First-principles data

rock-salt LiCl; DFT-PBE (remark: of the electrons alone, at long wavelengths); refractive index n: 1.72; birefringence Δn: 0.000 [lab value: refractive index = 1.662 (at 589.3 nm, immersion method)]
Ni$_2$LuB$_2$C in I4/mmm; DFT-r2SCAN; a-axis lattice constant: 3.439 Å; length of lattice vector c: 10.551 Å [lab value: a = 3.472 Å (298 K)]
cubic ZrBaO$_3$ in Pm$\bar{3}$m; revPBE; static dielectric constant: 97 [lab value: static permittivity = 43 (ceramic, at 1 MHz)]
CdCl2-type FeCl$_2$; revPBE (remark: it relaxed far from the starting structure); volume: 30 Å³ per atom [lab value: volume = 21.91 Å³/atom (diffraction)]
Pb4V2O4(Se2O5)(SeO3)4 in Fdd2; r2SCAN+D4; a-axis lattice constant: 12.277 Å; lattice parameter b: 24.702 Å; length of lattice vector c: 12.969 Å [lab value: a = 12.215, b = 25.029, c = 13.015 Å (296 K, diffraction, on the paper's own axes)]
ZnCu$_2$SiS$_4$ in Pmn2$_1$; B3LYP; computed band gap E$_g$: 2.8 eV [lab value: band gap = 3.25 eV (orthorhombic, wurtzite-derived)]
C15 Fe$_2$Zr; PBE+D3; orientation-averaged shear modulus G: 74.0 GPa; Young's modulus (isotropic average): 193 GPa; polycrystalline Poisson's ratio ν: 0.307; C11: 243 GPa; C12: 129 GPa; C13: 129 GPa [lab value: shear modulus = 73.9 GPa (polycrystal, sound velocities), Young's modulus = 186 GPa (polycrystal, sound velocities), Poisson's ratio = 0.26 (polycrystal, derived from the sound-velocity E and G of Okada et al.)]
KOH in P21/c; r2SCANh; a-axis lattice constant: 5.607 Å; lattice parameter b: 3.958 Å; length of lattice vector c: 7.827 Å; angle between the a and c axes: 110.89 ° [lab value: a = 5.947 Å (77 K, neutron powder diffraction, on the paper's own axes)]
CsYCdSe3 in Cmcm; MS2; a-axis lattice constant: 4.259 Å; lattice parameter b: 16.125 Å; length of lattice vector c: 11.093 Å [lab value: a = 4.239, b = 15.819, c = 11.064 Å (153 K, diffraction, on the paper's own axes)]
Ba5In4Te4S7 in Imm2; HSEsol; computed min. direct gap: 2.05 eV [lab value: band gap = 2.13 eV (optical absorption edge)]
rock-salt YbAs; RPBE; compression modulus: 52 GPa [lab value: bulk modulus = 85 GPa (295 K, synchrotron powder X-ray diffraction under pressure)]
Ho$_2$Ba$_3$P$_4$S$_{16}$ in Pbcn; SCAN; volume: 25 Å³ per atom [lab value: volume = 24.58 Å³/atom (293 K, diffraction)]
B2 RhSc in Pm$\bar{3}$m; BEEF-vdW; heat of formation: -1.0 eV per atom [lab value: formation enthalpy = -189 kJ/mol]
wurtzite-stannite CdCu$_2$SiS$_4$; BLYP; heat of formation: -0.5 eV per atom
Sn$_2$P$_2$Se$_6$ in P2$_1$/c; AM05; computed band gap E$_g$: 1.1 eV [lab value: band gap = 1.73 eV (single crystal)]
pseudo-hollandite Cr$_5$TlSe$_8$; vdW-DF-cx; spin magnetic moment of Cr: 2.66 μ_B
galaxite (Al$_2$MnO$_4$); optB86b-vdW (remark: in its own antiferromagnetic order); net spin moment: 0.0 μ_B/atom
rock-salt NaF in Fm$\bar{3}$m; B3LYP; a-axis lattice constant: 4.645 Å [lab value: a = 4.62 Å (298 K)]
BaZnOS in Cmcm; r2SCAN+rVV10; cohesive energy: 4.55 eV per atom
GdScO3 in Pnma; vdW-DF2; heat of formation: -3.9 eV per atom
In$_2$Li$_2$SiS$_6$ in Cc; RPBE; volume: 24 Å³ per atom [lab value: volume = 21.87 Å³/atom (296 K, diffraction)]
yttrium gallium garnet (Ga$_5$Y$_3$O$_{12}$); revTPSS; longitudinal acoustic velocity (v$_L$): 6.93 km s⁻¹; transverse elastic wave velocity: 3.78 km s⁻¹; Debye temp.: 553 K [lab value: Debye temperature = 585 K (garnet, from elastic constants)]
scheelite-type BaMoO4 in I41/a; revPBE+D3; compression modulus: 57 GPa [lab value: bulk modulus = 56 GPa (scheelite, high-pressure synchrotron powder X-ray diffraction)]
CdCeCsSe$_3$ in Cmcm; optB88-vdW (remark: in its own antiferromagnetic order); net spin moment: 0.0 μ_B/atom